First-principles data

PBEsol predicts that CdHgSeS (Cc) has a transverse speed of sound in a polycrystal of 1.541 km/s and an elastic Debye temperature of 173.1 K.
r2SCAN gives Mn₄Fe₂GeSi (#115) (remark: doubtful) a formation energy of -0.1 eV/atom.
PBEsol predicts that PdPtAgAl (I4/mmm) has a volume of 15 Å³/atom.
HSE06 gives La₄Ti₃O₁₂ (#148) (+1.5% (0001) biaxial strain) a calculated band gap of 4.4 eV. In the lab, unstrained La4Ti3O12 (R-3) shows a band gap of 3.9 eV (powder, diffuse reflectance).
r2SCAN predicts that Sr₅Se₄Te (#87) has a mean electronic relative permittivity of 4.832, a long-wavelength refractive index (mean over directions) of 2.198 and a birefringence (extraordinary less ordinary index) of 0.000.
M08-HX gives bixbyite gallium oxide (at p = 6 GPa) a calculated band gap of 8.2 eV. Experiment gives Ga2O3 (C2/m) at ambient pressure a band gap of 4.9 eV (direct).
LDA gives CsO (cesium peroxide) (#64) ([010] axis strained uniaxially by +1.5%) an energy relative to the unstrained cell of 0.497 meV/atom and a uniaxial stress, positive in tension of 0.515 GPa.
r2SCAN gives La₄Ga₂SiGe₅ (#5) a mean distance from Si to its 3 nearest neighbours of 2.430 Å and a mean distance from Ge to its 3 nearest neighbours of 2.485 Å.